According to r²SCAN, Pt₅SbSe₃ (space group Pc, #7) has a bulk modulus of 141 GPa. According to r2SCAN+rVV10, Ca₂Y₃Te₄Cl₂ (space group P3̄m1, #164) has a bulk modulus of 40 GPa. Experiment gives PtAs2 (Pa-3) a density of 10.58 g/cm³ (sperrylite, 298 K). At the r²SCAN level, PtAs2 (space group Pa-3) shows a ρ of 10.56 g/cm^3, a signed distance to the hull of all other phases (positive above) of -328 meV atom⁻¹ and an atomisation energy per atom of 4.40 eV atom⁻¹. At the GGA-PBEsol level, a Ba₂Pd(001) slab (space group P4/mmm, #123) shows an E_surf of 0.4 J/m^2. At the r²SCAN level, BiSiBO₅ (space group P3₁, #144) shows a G of 67 GPa and an E of 172 GPa. At the r2SCAN+U level, TlCuO (space group P4/nmm, #129) shows an E_f of -0.6 eV atom⁻¹. At the r²SCAN level, CdAsP (space group I212121) shows a G of 25 GPa and an E of 64 GPa. At the r2SCAN+rVV10 level, Ag₃Au₃Sn₁₀P₁₂ (space group R3m, #160) shows a G of 31 GPa and an E of 81 GPa. According to r2SCANh, GaAlGe₂Si₄Te₂ (space group R3m, #160) has a magnetic moment per atom of 0.0 μ_B/atom. According to r²SCAN, a Hf₂Ni(301) slab (space group I4/mcm, #140) (spin-paired calculation) has an E_vac − E_F of 3.8 eV. At the r²SCAN level, Li₂CuSb (space group Cmcm, #63) shows a magnetic moment per atom of 0.0 μ_B/atom. At the r²SCAN level, Ca₂IrNbO₆ (space group P2₁/c, #14) shows a magnetic moment per atom of 0.0 μ_B/atom. According to r²SCAN, the (110) surface of Pd2H3 (space group Fdd2) has an E_surf of 0.4 J/m^2. At the r²SCAN level, a LiPd₂Ga(101̄3) slab (space group P6₃/mmc, #194) shows an E_surf of 1.0 J/m^2. Experimentally, Ta0.5Hf0.5N0.5O1.5 (alloy, P21/c) has a band gap of 2.27 eV (diffuse reflectance). At the HSE level, HfTaO₃N (space group Amm2, #38) shows a computed energy gap of 3.5 eV. According to r2SCAN+rVV10, MgZnAsI (space group P3̄m1, #164) (temperature: 300) has a max. principal κ_L (300 K, BTE, r2SCAN) of 2.74 W m-1 K-1, an isotropic average of the lattice thermal conductivity tensor at 300 K without isotopic disorder (phonon Boltzmann equation, r2SCAN meta-GGA) of 2.05 W m-1 K-1, a four-phonon scattering rate of heat-carrying phonons normalized to their total rate at 300 K (Boltzmann equation, r2SCAN functional) of 9.2 %, a r2SCAN BTE mean free path Λ_50 at 50% thermal conductivity accumulation at 300 K of 13.8 nm, a κ_ph,a (300 K, r2SCAN BTE) of 2.74 W m-1 K-1 and a b-axis κ_l at T = 300 K obtained by solving the BTE with the r²SCAN functional of 2.74 W m-1 K-1. At the r2SCAN+rVV10 level, CaNiCo₂O₆ (space group Cmcm, #63) shows a max. principal κ_L (300 K, BTE, r2SCAN) of 51.83 W m-1 K-1. According to r²SCAN, LaNiBi (space group F-43m) has a volume per atom of 25 A^3/atom. According to r²SCAN, ScGaAl2 (space group P4/mmm) (spin-orbit: if heavy) has a ρ_ph(300 K) along the best-conducting direction (r2SCAN, SOC-corrected where applicable) of 7.10 uOhm cm, a maximum-to-minimum directional resistivity ratio from r2SCAN with any spin-orbit coupling correction of 1.12, an electrical resistivity due to phonon scattering at 77 K in the Ziman approximation, using r2SCAN with any correction for spin-orbit interaction of 0.77 uOhm cm, a phonon-limited TCR at 300 K (r2SCAN, including any SOC correction) of 0.393 % per K, a r2SCAN Drude scattering time τ of electrons at 300 K, including any SOC correction of 17.6 fs and an unscreened plasma frequency (r2SCAN, spin-orbit corrected where applicable) of 6.02 eV. At the r²SCAN level, LuMn₄CuBe₉As₁₀ (space group Cm, #8) shows a largest atomic magnetic moment of 4.34 μ_B, a μ_0M_s of 0.00 T and a magnetic energy difference ΔE = E_other − E_FM (lowest-energy other order) of -35 meV per magnetic atom. According to r2SCAN+rVV10, Heusler ScPd₂Sn (space group Fm3̄m, #225) has a G of 39.4 GPa and an E of 108 GPa. According to r²SCAN, Hf₈O₁₅ (space group Imm2, #44) has a volume per atom of 11 A^3/atom. In experiments on CuGe2P3 (alloy, F-43m), the bulk modulus is 86.7 GPa. According to r2SCAN+rVV10, CuGe₂P₃ (space group Imm2, #44) has a bulk modulus of 93 GPa. According to r²SCAN, a FeB-type MnB(102) slab (space group Pnma, #62) has an E_vac − E_F of 4.6 eV.